With r2SCAN+rVV10, we obtain for InTa8Te in Cmcm a shear modulus of 44 GPa and a Young's modulus E of 120 GPa.
With r2SCAN+D4, we obtain for PtTe4 in P4/nbm a net spin moment of 0.00 Bohr magnetons per atom.
With r2SCAN+rVV10, we obtain for KTi3Sb5 in P6/mmm a crystallographic density D_x of 5.33 g/cm^3, a decomposition energy (negative if stable) of 62 meV per atom, a cohesive energy per atom of 3.77 eV per atom and a DOS at the Fermi level of 0.51 per eV per atom.
Calculations on SiB3O6 in Pa-3 with r2SCAN yield a compression modulus of 4 GPa.
Calculations on the (010) surface of Ti2LaNaO6 in Pmn21 with r2SCAN yield an ionization potential (IP) of 6.77 eV.
With r2SCAN+rVV10, we obtain for Nb2Pt6B in I4/mcm a theoretical band gap of 0.00 eV.
With r2SCAN+U, we obtain for Ti5PtO12 in P-421m a shear modulus of 109 GPa and a Young's modulus E of 284 GPa.
Calculations on the (100) surface of Mn6B5C in Amm2 with r2SCAN yield a vacuum work function of 4.06 eV.
With r2SCAN, we obtain for Zr8CoNi3Pd4Sn8 in I-4m2 (remark: the magnetic order is undecided) a maximum on-site magnetic moment of 0.77 μB, a saturation magnetic polarisation J_s of 0.02 T, an absolute DOS spin polarization at E_F of 47 % and an energy of the lowest non-ferromagnetic order relative to the ferromagnetic state of 1 meV per magnetic atom.
With r2SCANh, we obtain for UCdO4 in P21/c a formation energy from the elements of -2.69 eV per atom.
Calculations on the (010) surface of Ta2HfThN6 in Pmc21 with r2SCAN yield a specific surface energy of 1.28 J/m^2.
With r2SCAN, we obtain for Pt2CuGa in I4/mmm an atomic volume of 13.9 Å³ per atom.
With PBEsol, we obtain for Ir2LuB2 in I4/mmm an atomic volume of 12.7 Å³ per atom.
With r2SCANh, we obtain for In16RuMo7O48 in Cmmm a formation energy from the elements of -1.80 eV per atom.
With r2SCAN, we obtain for NbAg2 in Cmme a crystallographic density D_x of 9.75 g/cm^3, a decomposition energy (negative if stable) of 61 meV per atom, a cohesive energy per atom of 3.99 eV per atom and a DOS at the Fermi level of 0.43 per eV per atom.
With r2SCAN, we obtain for the (10-1) surface of AgScHfSe4 in Pm a specific surface energy of 0.35 J/m^2.
Calculations on Y3AsSe3 in Pm-3m with HSE06 yield a theoretical band gap of 0.73 eV.
Calculations on the (111) surface of Heusler GaVRu2 with r2SCAN yield a specific surface energy of 3.15 J/m^2.
Calculations on In2Ca2As2Te in P63/mmc with r2SCAN+rVV10 yield an atomic volume of 27.9 Å³ per atom.
With r2SCAN+rVV10, we obtain for Ir3Pt3TlNa2B7N7Te12 in P3 a crystallographic density D_x of 7.11 g/cm^3, a decomposition energy (negative if stable) of 83 meV per atom and a cohesive energy per atom of 5.17 eV per atom.
With r2SCAN, we obtain for LuCuS2 in P3m1 a theoretical band gap of 1.64 eV.
With r2SCAN+rVV10, we obtain for Ba4SbTe2Br in I4/mmm a crystallographic density D_x of 4.93 g/cm^3, a decomposition energy (negative if stable) of 12 meV per atom and a cohesive energy per atom of 4.23 eV per atom.
With RPBE, we obtain for the (01-11) surface of Zn2Ni in P-3m1 (remark: on (01−11), nearest to Ni) a DFT-RPBE CO2 dissociation barrier starting from the gas-phase molecule of 0.94 eV and a dissociative chemisorption energy of CO2 with fragments on neighbouring sites at the RPBE level of -0.27 eV.
With r2SCAN+rVV10, we obtain for Bi13Te12Se4Cl8 in R-3m a net spin moment of 0.00 Bohr magnetons per atom.
Calculations on 2H-NbSe2 with r2SCAN+rVV10 yield an atomic volume of 22.3 Å³ per atom. Experimentally, it has a volume of 21.44 Å³/atom (diffraction).
Calculations on AlPt3 in I4/mmm with r2SCAN yield a net spin moment of 0.00 Bohr magnetons per atom.
Calculations on In4SbP3 in P-43m with HSE06 yield a theoretical min. direct gap of 0.67 eV.
With HSE06, we obtain for RuCd2Cl6 in C2/m a theoretical min. direct gap of 3.16 eV.
With r2SCAN, against HSE06's band edges, we obtain for interstitial H in Li2SrSn2Te4 in R-3m a depth of the donor charge transition level from the CBM of 1.10 eV, an acceptor ionization energy of 0.56 eV, a deepest defect energy level (above the VBM or below the CBM, whichever is closer) of 0.56 eV and a formation energy of interstitial H⁺ with the Fermi level at the valence band maximum of 1.16 eV.
Calculations on VFeO3 in P-1 with r2SCAN+U yield a formation energy from the elements of -2.09 eV per atom.
With r2SCAN+rVV10, against HSE06's band edges, we obtain for interstitial H in AsSe2 in C2/m a depth of the donor charge transition level from the CBM of 0.51 eV, an acceptor ionization energy of 0.66 eV, a deepest defect energy level (above the VBM or below the CBM, whichever is closer) of 0.51 eV and a formation energy of interstitial H⁺ with the Fermi level at the valence band maximum of 0.67 eV.
With r2SCAN, we obtain for BiAlRu3Ti3 in I-4m2 a net spin moment of 0.00 Bohr magnetons per atom.